HSE06 hybrid DFT run on Mg2BeAsCl3 [P-3m1, No. 164] finished: theoretical lowest direct bandgap = 2.44 eV
HSE06 hybrid DFT run on BaSrSiO4 [P21/c, No. 14] finished: theoretical lowest direct bandgap = 6.57 eV
HSE06 hybrid DFT run on Si3N4 [C2/m] finished: theoretical lowest direct bandgap = 4.62 eV [measured: Si3N4 (cubic spinel, Fd-3m): band gap = 4.8 eV (powder, soft X-ray absorption and emission spectroscopy)]
r2SCAN+U run on MoSi2O7 [Cc] finished: theoretical lowest direct bandgap = 3.85 eV, theoretical band gap including spin-orbit coupling = 3.84 eV
HSE06 hybrid DFT run on LiSiB [P63mc, No. 186] finished: theoretical lowest direct bandgap = 2.03 eV
HSE06 hybrid DFT run on zinc tantalum fluoride ZnTa2F12 [R-3, No. 148] finished: theoretical lowest direct bandgap = 8.42 eV
HSEsol run on PdIn32Sn8S31 [R3] finished: theoretical lowest direct bandgap = 2.39 eV, theoretical band gap including spin-orbit coupling = 2.33 eV, mass per unit volume = 5.09 g/cm3, signed distance to the hull of all other phases (positive above) = 17 meV/atom
HSE06 hybrid DFT run on Ge2ON2 [Imm2, No. 44] finished: theoretical lowest direct bandgap = 4.72 eV
HSE06 hybrid DFT run on Zn(SH)2 [Fdd2, No. 43] finished: theoretical lowest direct bandgap = 4.28 eV, mass per unit volume = 2.41 g/cm3, signed distance to the hull of all other phases (positive above) = 8 meV/atom
HSE06 hybrid DFT run on barium lanthanum oxide BaLa2O4 [Cmcm, No. 63] finished: theoretical lowest direct bandgap = 4.06 eV
HSE06 hybrid DFT run on CaTh(PO4)2 [Pc, No. 7] finished: theoretical lowest direct bandgap = 6.75 eV
HSE06 hybrid DFT run on β-SnSe finished: theoretical lowest direct bandgap = 0.66 eV [measured: SnSe (Pnma): smallest direct gap = 1.3 eV]
r2SCANh run on ruthenium niobium oxide RuNbO4 [P21/c, No. 14] finished: theoretical lowest direct bandgap = 1.06 eV, mass per unit volume = 6.57 g/cm3, signed distance to the hull of all other phases (positive above) = 38 meV/atom
HSE06 hybrid DFT run on Li4HgCd3S6 [P42cm] finished: theoretical lowest direct bandgap = 2.43 eV, theoretical band gap including spin-orbit coupling = 2.42 eV
HSE06 hybrid DFT run on barium yttrium silver telluride BaYAgTe3 [Cmcm, No. 63] finished: theoretical lowest direct bandgap = 1.68 eV, theoretical band gap including spin-orbit coupling = 1.09 eV
HSE06 hybrid DFT run on nickel platinum phosphide NiPt2P6 [Pbca, No. 61] finished: theoretical lowest direct bandgap = 0.88 eV, theoretical band gap including spin-orbit coupling = 0.39 eV